First-principles data

Q: What does r²SCAN give for ordered MgYRh2Sn0.5Si1.5 (P1)?
A: The electronic density of states near the Fermi level (within about 0.4 eV) is 0.422 states/eV per atom.

Task: estimate the GGA-PBEsol result for Sc4AsTeSe3 (P-1) (P-1 order with 44% unlike pairs).
Answer: electronic density of states near the Fermi level (within about 0.4 eV) 0.320 states/eV per atom and energy relative to the Cm ordering -7.635 meV per atom

Q: What does r2SCAN+D3(BJ) give for MoReTe4 (P2_1/m)?
A: The electronic density of states near the Fermi level (within about 0.4 eV) is 0.414 states/eV per atom.

Q: What does rev-vdW-DF2 give for WTiMo2Te8 (Imm2) (-2.4% uniaxial strain along [010])?
A: The electronic density of states near the Fermi level (within about 0.4 eV) is 0.420 states/eV per atom, the E_strained − E_unstrained is 1.983 meV per atom and the σ (uniaxial, tension positive) is -1.150 GPa.

Q: What does DFT-LDA give for HfScCu2Si2 (P2_1/m)?
A: The electronic density of states near the Fermi level (within about 0.4 eV) is 0.453 states/eV per atom.

Q: What does r²SCAN give for Ni12AlSi3 (P4/mmm) (+4.5% uniaxial strain along [001])?
A: The electronic density of states near the Fermi level (within about 0.4 eV) is 0.760 states/eV per atom, the E_strained − E_unstrained is 13.71 meV per atom and the σ (uniaxial, tension positive) is 9.754 GPa.

Q: What does r²SCAN give for PtNi5Si6 (Pmm2)?
A: The electronic density of states near the Fermi level (within about 0.4 eV) is 0.263 states/eV per atom.

Q: What does r²SCAN give for Mn5B2Ga (I4/mcm)?
A: The electronic density of states near the Fermi level (within about 0.4 eV) is 0.481 states/eV per atom, the spin polarization near EF is 17.02 % and the largest on-site spin moment is 2.480 μ_B.

Task: estimate the rVV10 result for RbTaH6 (Cmme) (at 2.5 GPa).
Answer: electronic density of states near the Fermi level (within about 0.4 eV) 0.230 states/eV per atom

Task: estimate the DFT-LDA result for ordered TiSe0.25Te1.75 (Pm) (on the lattice of Mo4SeTe7).
Answer: electronic density of states near the Fermi level (within about 0.4 eV) 0.795 states/eV per atom

Q: What does HSE give for Sr4Mg4Ga3Sn (Pm)?
A: The electronic density of states near the Fermi level (within about 0.4 eV) is 0.458 states/eV per atom.

Q: What does GGA-PBEsol give for Ca2GaTe4 (P2_1/m) (on the lattice of Ba2GaTe4)?
A: The electronic density of states near the Fermi level (within about 0.4 eV) is 0.102 states/eV per atom.

Q: What does GGA-PBEsol give for triclinic CuWO4?
A: The electronic density of states near the Fermi level (within about 0.4 eV) is 0.251 states/eV per atom, the spin polarization near EF is -30.12 % and the largest on-site spin moment is 0.588 μ_B.
In the lab, it shows an ordered moment of 0.67 μB (triclinic cuproscheelite, for Cu).

Q: What does GGA-PBEsol give for MnCu2 (P2_1/m)?
A: The electronic density of states near the Fermi level (within about 0.4 eV) is 0.458 states/eV per atom and the largest on-site spin moment is 3.148 μ_B.

Task: estimate the r²SCAN result for Ni13CoIr2 (P4/mmm).
Answer: electronic density of states near the Fermi level (within about 0.4 eV) 1.168 states/eV per atom, spin polarization near EF -60.44 % and largest on-site spin moment 2.046 μ_B

Task: estimate the GGA-PBEsol result for CrSb2 (Pnn2) (+2% uniaxial strain along [100], other dimensions held).
Answer: electronic density of states near the Fermi level (within about 0.4 eV) 0.425 states/eV per atom, largest on-site spin moment 2.544 μ_B, E_strained − E_unstrained 4.057 meV per atom and σ (uniaxial, tension positive) 2.926 GPa
In the lab, unstrained CrSb2 (marcasite/loellingite type, Pnnm) shows an ordered moment of 1.94 μB (for Cr, 4 K, neutron diffraction).

Q: What does GGA-PBEsol give for Mn4HgGaC2 (P-6m2) (spins alternating (11-20) planes)?
A: The electronic density of states near the Fermi level (within about 0.4 eV) is 0.800 states/eV per atom, the largest on-site spin moment is 1.840 μ_B and the energy relative to the FM-initialized state is 90.03 meV per Mn atom.

Task: estimate the r²SCAN result for ordered Hf0.75Ti0.25Fe2 (R3m) (+1.5% biaxial strain in the (10-10) plane) (remark: doubtful).
Answer: electronic density of states near the Fermi level (within about 0.4 eV) 0.505 states/eV per atom, spin polarization near EF -4.73 %, largest on-site spin moment 2.553 μ_B, E_strained − E_unstrained 6.093 meV per atom and mean biaxial stress (tension positive) 4.472 GPa

Task: estimate the GGA-PBEsol result for Ga2AlTe4 (Aem2).
Answer: electronic density of states near the Fermi level (within about 0.4 eV) 0.260 states/eV per atom and energy relative to the I-42m ordering 19.81 meV per atom

Q: What does r²SCAN give for TiRh4ZnCdAl (P4mm)?
A: The electronic density of states near the Fermi level (within about 0.4 eV) is 0.260 states/eV per atom.

Task: estimate the r2SCAN+D3(BJ)-ATM result for ordered Hf0.25Ti0.25Zr0.5Se0.5Te1.5 (P1).
Answer: electronic density of states near the Fermi level (within about 0.4 eV) 0.271 states/eV per atom

Q: What does HISS give for CuNiO2 (Pmmm) (-0.5% uniaxial strain along [010])?
A: The electronic density of states near the Fermi level (within about 0.4 eV) is 0.211 states/eV per atom.

Task: estimate the r²SCAN result for VAg8 (I4/mmm) (no spin).
Answer: electronic density of states near the Fermi level (within about 0.4 eV) 0.888 states/eV per atom

Q: What does BEEF-vdW give for ordered Y3Ag2Al0.5Ga0.5 (C2/m) (+2.4% biaxial strain in the (010) plane, other dimensions held)?
A: The electronic density of states near the Fermi level (within about 0.4 eV) is 0.932 states/eV per atom.

Q: What does GGA-PBEsol give for Sr7In3O2 (Cmmm) (+1% uniaxial strain along [100])?
A: The electronic density of states near the Fermi level (within about 0.4 eV) is 0.486 states/eV per atom, the E_strained − E_unstrained is 0.384 meV per atom and the σ (uniaxial, tension positive) is 0.483 GPa.

Q: What does DFT-LDA give for Ag5Pd5Sn2 (Pmmm)?
A: The electronic density of states near the Fermi level (within about 0.4 eV) is 0.360 states/eV per atom.

Q: What does optPBE-vdW give for La5Nb2O12 (C2/m) (+2.25% uniaxial strain along [100], other dimensions held)?
A: The electronic density of states near the Fermi level (within about 0.4 eV) is 0.113 states/eV per atom.

Task: estimate the DFT-LDA result for GePb8C3 (P3m1).
Answer: electronic density of states near the Fermi level (within about 0.4 eV) 0.428 states/eV per atom

Q: What does HSE12s give for In4CuO7 (C2/m) (at 4 GPa)?
A: The electronic density of states near the Fermi level (within about 0.4 eV) is 0.065 states/eV per atom.

Q: What does r²SCAN give for SrCu4Sn2 (I4/mcm) (-1.2% biaxial strain in the (001) plane)?
A: The electronic density of states near the Fermi level (within about 0.4 eV) is 0.266 states/eV per atom, the E_strained − E_unstrained is 1.975 meV per atom and the mean biaxial stress (tension positive) is -1.574 GPa.

Task: estimate the mBEEF result for Pd9InPb2 (P-3m1).
Answer: electronic density of states near the Fermi level (within about 0.4 eV) 0.647 states/eV per atom

Task: estimate the v2-sregTM result for Zr3HfSe2Te6 (P2/m).
Answer: electronic density of states near the Fermi level (within about 0.4 eV) 0.247 states/eV per atom